LaPtSn in P31m, No. 157, tin-site indium (In(Sn)), 1 out of 9; HISS; density of states within about 0.4 eV of the Fermi level 0.214 states/eV per atom
TiSn3S5Se3 in P1, No. 1, neutral vacant tin site (Va(Sn)) (site 1 of 3), 24-atom simulation cell; rVV10 (remark: doubtful: the average over energy may be far from the value at the Fermi level itself, and can even change the other way); density of states within about 0.4 eV of the Fermi level 0.337 states/eV per atom
Nb3B2 in P4/mbm, No. 127, niobium-site tin (Sn(Nb)) (6-fold site), 1 out of 18; HSE06 hybrid DFT; density of states within about 0.4 eV of the Fermi level 0.257 states/eV per atom
Ta4AlC3 MAX phase, aluminum-site gold (Au(Al)), 16.7% Au-doped; DFT-LDA; density of states within about 0.4 eV of the Fermi level 0.250 states/eV per atom
Sr2Ir2O7 in Fd-3m; r2SCAN meta-GGA (remark: doubtful); density of states within about 0.4 eV of the Fermi level 0.662 states/eV per atom; spin polarisation near the Fermi level -18.10 %
Ir2Rh2Zn2AlIn in P-42m, No. 111; r2SCAN+SOC (remark: doubtful); density of states within about 0.4 eV of the Fermi level 0.307 states/eV per atom
In4Ga3Te6Se in P-1, neutral Te-on-Ga antisite (site 1 of 2), 28-atom cell; DFT (PBEsol); density of states within about 0.4 eV of the Fermi level 0.427 states/eV per atom
VAu15Cu16 in I4/mmm, No. 139; HSE06 hybrid DFT; density of states within about 0.4 eV of the Fermi level 0.235 states/eV per atom; spin polarisation near the Fermi level 1.75 %; largest spin moment on one atom 2.671 μB
Mn2Ga5 in P4/mbm, No. 127; BEEF-vdW; density of states within about 0.4 eV of the Fermi level 0.457 states/eV per atom; spin polarisation near the Fermi level -12.50 %; largest spin moment on one atom 2.374 μB; vs observed: ordered moment = 1.777 μB (for Mn, neutron diffraction)
CsSnSb in C2/m, No. 12, neutral vacant antimony site (Va(Sb)), 36-atom simulation cell; DFT (PBEsol); density of states within about 0.4 eV of the Fermi level 0.226 states/eV per atom
MoReS4 in C2/m, No. 12; HSE06+D3(BJ); density of states within about 0.4 eV of the Fermi level 0.263 states/eV per atom
Ba2Pd3In in R-3m, No. 166, neutral vacant palladium site (Va(Pd)), 24-atom simulation cell; r2SCAN+SOC; density of states within about 0.4 eV of the Fermi level 0.559 states/eV per atom
Ru5Rh4Pt in Pm, neutral Ru vacancy (site 4 of 5), 40-atom cell; r2SCAN meta-GGA; density of states within about 0.4 eV of the Fermi level 1.110 states/eV per atom
HfMoSb in I4/mmm, No. 139, neutral antisite molybdenum on the hafnium sublattice (Mo(Hf)), 30-atom simulation cell; rev-vdW-DF2; density of states within about 0.4 eV of the Fermi level 0.467 states/eV per atom
Hf4S3Se4Te in P3m1, No. 156, hafnium-site lutetium (Lu(Hf)) (site 2 of 4), 1 out of 12; optB88-vdW; density of states within about 0.4 eV of the Fermi level 0.159 states/eV per atom
ZrTaSe2Te2 in P-3m1, No. 164; MS2; density of states within about 0.4 eV of the Fermi level 0.388 states/eV per atom